{"compound": "AsCd4In2N8P", "space_group": "Pm", "system": "on the lattice of Zn4In2AsPN8", "method": "HSE", "calculated lowest direct bandgap [eV]": 2.116}
{"compound": "Hf2O8PbZr", "space_group": "P-42m", "method": "GGA-PBEsol", "calculated lowest direct bandgap [eV]": 2.416}
{"compound": "CaMg3N8Ti4", "space_group": "P1", "method": "HSE", "calculated lowest direct bandgap [eV]": 3.779}
{"compound": "C10H10Br4", "space_group": "P2_1/c", "system": "at 2 GPa", "method": "HISS", "calculated lowest direct bandgap [eV]": 4.172}
{"compound": "C18H12N2S2", "space_group": "P-1", "system": "at 2 GPa", "method": "r2SCAN+D3(BJ)-ATM", "calculated lowest direct bandgap [eV]": 0.725}
{"compound": "C2N2S2Se", "space_group": "Pnma", "system": "at 1 GPa", "method": "DD-RSH-CAM", "calculated lowest direct bandgap [eV]": 4.413}
{"compound": "BiInS3", "space_group": "Cmc2_1", "method": "HSE06+D3(BJ)", "calculated lowest direct bandgap [eV]": 2.467, "optical transition energy (median) [eV]": 5.004, "experiment": "BiInS3 (Pnma): band gap 1.3 eV (film, 500 nm, optical absorption)"}
{"compound": "ST12 Ge", "system": "+1.5% biaxial strain in the (100) plane", "method": "HSE", "calculated lowest direct bandgap [eV]": 0.888, "optical transition energy (median) [eV]": 2.871, "ΔE vs. the undeformed cell [meV/atom]": 3.755, "average in-plane normal stress (+ tensile, − compressive) [GPa]": 2.039}
{"compound": "C10H8N2S2", "space_group": "P2_1/c", "system": "at 1.5 GPa", "method": "HSE06+D3", "calculated lowest direct bandgap [eV]": 3.851, "directionally averaged hole effective mass (harmonic mean) [m_0]": 1.104}
{"compound": "CuFOSr", "space_group": "P4/nmm", "method": "BLYP+D3(BJ)", "remark": "doubtful: the gap is so narrow that the bands may be crossed or inverted", "calculated lowest direct bandgap [eV]": 0.137}
{"compound": "ZnSb2SeSCl2", "space_group": "Cm", "method": "r²SCAN", "calculated lowest direct bandgap [eV]": 1.552}
{"compound": "hexagonal diamond Si", "space_group": "P6_3/mmc", "method": "r²SCAN", "calculated lowest direct bandgap [eV]": 1.363, "experiment": "Si (phase not stated): smallest direct gap 3.4 eV (4 K)"}
{"compound": "Cu5F8In", "space_group": "C2/m", "method": "GGA-PBEsol", "remark": "doubtful: it relaxed to a cell whose proportions differ from the given one's by over 8%", "calculated lowest direct bandgap [eV]": 0.232}
{"compound": "wadsleyite (Mg2SiO4)", "space_group": "Imma", "system": "at 20 GPa", "method": "r2SCANh", "calculated lowest direct bandgap [eV]": 7.174, "optical transition energy (median) [eV]": 15.45, "experiment": "Mg2SiO4 (forsterite, Pnma) at ambient pressure: band gap 8.4 eV (single crystal)"}
{"compound": "Au2HgSSe3Si", "space_group": "Cm", "method": "optB88-vdW+U", "calculated lowest direct bandgap [eV]": 0.462}
{"compound": "BiOSe", "space_group": "I4/mmm", "method": "DFT-LDA", "remark": "doubtful: the gap is so narrow that the bands may be crossed or inverted", "calculated lowest direct bandgap [eV]": 0.417}
{"compound": "F3P", "space_group": "Ama2", "method": "HSE06+D3", "calculated lowest direct bandgap [eV]": 7.513, "optical transition energy (median) [eV]": 14.18}
{"compound": "C7H5Br2NO2", "space_group": "P-1", "system": "+1.5% uniaxial strain along [001]", "method": "MN12-SX", "calculated lowest direct bandgap [eV]": 3.836}
{"compound": "Al2F8Hf", "space_group": "C2/m", "system": "on the lattice of HfGa2F8", "method": "evGW0@r2SCAN", "calculated lowest direct bandgap [eV]": 6.777}
{"compound": "AlB3As4", "space_group": "R3m", "method": "r²SCAN", "calculated lowest direct bandgap [eV]": 1.115}
{"compound": "CaNb2O6", "space_group": "C2/m", "method": "PBEsol0", "calculated lowest direct bandgap [eV]": 5.973}
{"compound": "CsNbO4Rb2", "space_group": "I-42m", "method": "PBE0", "calculated lowest direct bandgap [eV]": 5.592}
{"compound": "InGaS3", "space_group": "P63/mmc", "method": "r2SCAN+D4", "calculated lowest direct bandgap [eV]": 0.339, "experiment": "InGaS3 (P61): band gap 2.73 eV (imaging spectroscopic ellipsometry)"}
{"compound": "CdF6Sr2", "space_group": "Cmce", "method": "HSE", "calculated lowest direct bandgap [eV]": 6.720}
{"compound": "CdSe", "space_group": "P6_3/mmc", "system": "started as C2/m", "method": "HSE06+D3(BJ)", "calculated lowest direct bandgap [eV]": 1.475, "energy relative to the NiAs-type phase [meV/atom]": 10.51, "experiment": "CdSe (P63mc): band gap 1.7 eV (300 K)"}
{"compound": "Cd5OTe4", "space_group": "I-4m2", "system": "at 1 GPa", "method": "r²SCAN", "calculated lowest direct bandgap [eV]": 0.945}
{"compound": "Kr", "space_group": "Fm-3m", "method": "B3LYP", "calculated lowest direct bandgap [eV]": 8.817, "experiment": "Kr (solid, Fm-3m): band gap 11.6 eV (single crystal)"}
{"compound": "BP", "space_group": "P4_2/mnm", "method": "B3PW91", "calculated lowest direct bandgap [eV]": 2.660, "experiment": "BP (F-43m): smallest direct gap 4.25 eV (film, photo- and electroreflectance)"}
{"compound": "Cu2GeS2Te2Zn", "space_group": "C2", "method": "HSE", "calculated lowest direct bandgap [eV]": 1.039}
{"compound": "Cd5MgSe4Te2", "space_group": "P3m1", "system": "-0.8% uniaxial strain along [11-20]", "method": "DFT-LDA", "remark": "doubtful: the gap is so narrow that the bands may be crossed or inverted", "calculated lowest direct bandgap [eV]": 0.042}
{"compound": "AlMg2NaS3Se", "space_group": "Cm", "method": "CAM-B3LYP", "calculated lowest direct bandgap [eV]": 7.022}
{"compound": "GaHf2O6Rb", "space_group": "P4/mmm", "system": "at 7.5 GPa", "method": "GGA-PBEsol", "calculated lowest direct bandgap [eV]": 1.736}